First-principles data

1. ZrTaNb2N4 (Pmm2): SevenNet-l3i5 (machine-learned potential) volume 11.2 Å^3/atom
2. SnPb3Te4 (Pm-3m): MACE-MPA-0 (machine-learned potential) volume 34.8 Å^3/atom
3. Sn (Imma), -4.5% biaxial strain in the (001) plane: PET-OMAD-S (machine-learned potential) (remark: doubtful) volume 25.3 Å^3/atom; vs measured: unstrained Sn (I41/amd): volume 27.06 Å³/atom (298 K, diffraction)
4. cubic NaTaO3, +2% biaxial strain in the (001) plane: SevenNet-0 (machine-learned potential) volume 13.0 Å^3/atom; vs measured: unstrained NaTaO3 (Pm-3m): volume 12.15 Å³/atom (diffraction)
5. CdSiN2 (R3m), +0.5% biaxial strain in the (0001) plane: PET-MAD-S 1.6 (machine-learned potential) volume 12.2 Å^3/atom
6. Sr2TaSnO6 (P4/mmm), at 5 GPa: PET-OMat-S (machine-learned potential) volume 13.9 Å^3/atom
7. Sn7Si5 (P3m1), at 1.5 GPa: DFT (PBEsol) volume 27.2 Å^3/atom
8. TiZr3O8 (C222): DFT (PBE) volume 13.8 Å^3/atom